[r2SCAN] La3Ni4B4C3 in I4/mmm: V/N = 12.9 Å³ per atom
[PBE] Σ5(310) Au bicrystal with B at the boundary: grain boundary formation energy = -0.051 J m⁻², W_sep = 1.51 J m⁻², E_seg (weakest-bound solute) = -0.810 eV, grain-boundary expansion eGB = 0.639 Å
[PBE] BaTh4Ir5 in Cmcm: net magnetization = 0.00 μB per atom
[optB86b-vdW] InSnF3 in P4/nmm: V/N = 19.4 Å³ per atom
[r2SCAN] GdY2Hg3 in P4/mmm (remark: the magnetic order is undecided): site magnetic moment (max.) = 7.35 μ_B, magnetization = 0.59 T, abs(P(EF)) = 29 %, E(lowest non-FM order) − E(FM) = 2 meV per magnetic atom
[PBEsol] BN: monolayer hexagonal BN with 2 N removed, structure 7943f7: energy change from the start = -1.61 eV
[r²SCAN+rVV10] hexagonal zinc indium sulfide in P3m1: formation energy from the elements = -0.76 eV atom⁻¹
[r²SCAN+rVV10] LaNCl in C2/m, (001) surface plane: surface energy per unit area = 0.11 J m⁻²
[PBE] LaIr in Fm-3m, (100) surface plane (remark: perhaps lowered by a distortion): surface energy per unit area = 0.63 J m⁻²
[r2SCAN] TiMo2B6 in R-3m: V/N = 8.7 Å³ per atom
[r²SCAN+rVV10] CdI2-type magnesium iodide: V/N = 34.3 Å³ per atom [expt.: volume = 34.18 Å³/atom (150 K, diffraction)]
[r2SCAN] ThIrZn in Pnma: V/N = 20.3 Å³ per atom
[r²SCAN-D4] Zn(aminopyrazine)(pyrazine)SiF6 at +0.6% strain: binding energy E_bind for Xe = 30.6 kJ mol⁻¹
[r²SCAN+rVV10] YP2 in P21/c, (11-2) surface plane: surface energy per unit area = 1.07 J m⁻²
[PBE-D3] TON-type SiO2 with 12 CH2 bridges: n = 1.625, relative static permittivity εr(0) = 3.95, ρ = 1.71 g/cm^3
[GW (G0W0@r²SCAN)] double perovskite Ca2GaTaO6: computed band gap = 6.72 eV